[DFT (PBEsol)] NaFeO3 (R-3) (remark: without LO-TO splitting): highest phonon wavenumber at q = 0 (without LO–TO splitting) = 660 cm⁻¹
[DFT (r2SCAN)] KO2Tl (P63/mmc) (remark: without LO-TO splitting): highest phonon wavenumber at q = 0 (without LO–TO splitting) = 441 cm⁻¹
[PET-OMAD-S (machine-learned potential)] AlMg2Sc (P4/mmm) (remark: without LO-TO splitting): highest phonon wavenumber at q = 0 (without LO–TO splitting) = 272 cm⁻¹
[DFT (r2SCAN)] BiO6SbSr2 (R-3), under 2 GPa (remark: without LO-TO splitting): highest phonon wavenumber at q = 0 (without LO–TO splitting) = 697 cm⁻¹
[PET-MAD-S 1.6 (machine-learned potential)] AlZn7 (Fm-3m) (remark: without LO-TO splitting): highest phonon wavenumber at q = 0 (without LO–TO splitting) = 261 cm⁻¹
[DFT (r2SCAN)] Ge5SSe2Te2 (R3m), (0001)-plane biaxial strain: +2%, cell clamped out of plane (remark: without LO-TO splitting): highest phonon wavenumber at q = 0 (without LO–TO splitting) = 232 cm⁻¹
[PET-OMat-S (machine-learned potential)] InTi2W (P4/mmm) (remark: without LO-TO splitting): highest phonon wavenumber at q = 0 (without LO–TO splitting) = 282 cm⁻¹
[PET-OMat-S (machine-learned potential)] Cu3S4Sb (P-43m), [111] axis strained uniaxially by +1.2% (remark: without LO-TO splitting): highest phonon wavenumber at q = 0 (without LO–TO splitting) = 288 cm⁻¹; vs experiment: Cu3S4Sb (I-42m): highest zone-centre phonon 344 cm⁻¹ (film, Raman)
[hybrid DFT (HSE06)] HfPdSi2Zn (I-4m2) (remark: without LO-TO splitting): highest phonon wavenumber at q = 0 (without LO–TO splitting) = 560 cm⁻¹
[EAM (force field)] L12 FeNi3, -3% strain along [110], no Poisson relaxation (remark: without LO-TO splitting): highest phonon wavenumber at q = 0 (without LO–TO splitting) = 339 cm⁻¹
[MEAM (force field)] rock-salt CNb (Fm-3m), [111] axis strained uniaxially by +2.25% (remark: without LO-TO splitting): highest phonon wavenumber at q = 0 (without LO–TO splitting) = 534 cm⁻¹; vs experiment: unstrained CNb (Fm-3m): zone-centre TO phonon 567 cm⁻¹ (zone-centre optical mode, TO and LO not distinguished)
[DFT (r2SCAN)] Lu2S2Te (P-3m1) (remark: without LO-TO splitting): highest phonon wavenumber at q = 0 (without LO–TO splitting) = 291 cm⁻¹
[HSE03] Ca2F2FeO2 (I4/mmm) (remark: without LO-TO splitting): highest phonon wavenumber at q = 0 (without LO–TO splitting) = 584 cm⁻¹
[DFT (PBEsol)] GeK2MgSe4 (I-42m), (110)-plane biaxial strain: +3.6% (remark: without LO-TO splitting): highest phonon wavenumber at q = 0 (without LO–TO splitting) = 286 cm⁻¹
[hybrid DFT (HSE06)] In2N5Sc3 (C2/m), in the Y2Sc3N5 lattice (remark: without LO-TO splitting): highest phonon wavenumber at q = 0 (without LO–TO splitting) = 561 cm⁻¹
[DFT (r2SCAN)] LaNiCuGa (R3m), +3% uniaxial strain along [1-100], other dimensions held (remark: without LO-TO splitting): highest phonon wavenumber at q = 0 (without LO–TO splitting) = 220 cm⁻¹
[MACE-MPA-0 (machine-learned potential)] Fe3CoSn8 (P422) (remark: without LO-TO splitting): highest phonon wavenumber at q = 0 (without LO–TO splitting) = 179 cm⁻¹
[MACE-MPA-0 (machine-learned potential)] As2O2Te (I4/mmm) (remark: without LO-TO splitting): highest phonon wavenumber at q = 0 (without LO–TO splitting) = 379 cm⁻¹
[EAM (force field)] AgMo3 (P2/m) (remark: without LO-TO splitting): highest phonon wavenumber at q = 0 (without LO–TO splitting) = 256 cm⁻¹
[DFT (PBEsol)] stannite Cu2HgSiTe4, +1.6% strain along [100], no Poisson relaxation (remark: without LO-TO splitting): highest phonon wavenumber at q = 0 (without LO–TO splitting) = 340 cm⁻¹
[rVV10] CaMgRb2I6 (Pm) (remark: without LO-TO splitting): highest phonon wavenumber at q = 0 (without LO–TO splitting) = 223 cm⁻¹
[DFT (PBEsol)] Pb3Se5TeZn3 (P3m1) (remark: without LO-TO splitting): highest phonon wavenumber at q = 0 (without LO–TO splitting) = 215 cm⁻¹
[PET-MAD-S 1.6 (machine-learned potential)] Hf4Pd (I4/mmm), in the Ti4Pd lattice (remark: without LO-TO splitting): highest phonon wavenumber at q = 0 (without LO–TO splitting) = 213 cm⁻¹
[MACE-MPA-0 (machine-learned potential)] hcp Cd, [11-20] axis strained uniaxially by -1.5% (remark: without LO-TO splitting): highest phonon wavenumber at q = 0 (without LO–TO splitting) = 84 cm⁻¹
[DFT (PBEsol)] ScIrGa2 (Cmcm), at 4.5 GPa (remark: without LO-TO splitting): highest phonon wavenumber at q = 0 (without LO–TO splitting) = 250 cm⁻¹
[hybrid DFT (HSE06)] Sr3CaCu2 (P4/mmm) (remark: without LO-TO splitting): highest phonon wavenumber at q = 0 (without LO–TO splitting) = 125 cm⁻¹
[PBE0] BHg2LiSe4 (I-4) (remark: without LO-TO splitting): highest phonon wavenumber at q = 0 (without LO–TO splitting) = 586 cm⁻¹
[PET-OMat-S (machine-learned potential)] BCaPPt2 (I4mm) (remark: without LO-TO splitting): highest phonon wavenumber at q = 0 (without LO–TO splitting) = 519 cm⁻¹
[DFT (PBEsol)] Ca2N2F (C2/c), +1% biaxial strain in the (001) plane (remark: without LO-TO splitting): highest phonon wavenumber at q = 0 (without LO–TO splitting) = 1261 cm⁻¹
[DFT (PBEsol)] AlCu2PdPt2Ti3 (Amm2) (remark: without LO-TO splitting): highest phonon wavenumber at q = 0 (without LO–TO splitting) = 353 cm⁻¹
[hybrid DFT (HSE06)] CoTa2 (I4/mcm), (110)-plane biaxial strain: -2% (remark: without LO-TO splitting): highest phonon wavenumber at q = 0 (without LO–TO splitting) = 354 cm⁻¹
[HISS] InLuSe2 (R3m), (0001)-plane biaxial strain: +1%, cell clamped out of plane (remark: without LO-TO splitting): highest phonon wavenumber at q = 0 (without LO–TO splitting) = 168 cm⁻¹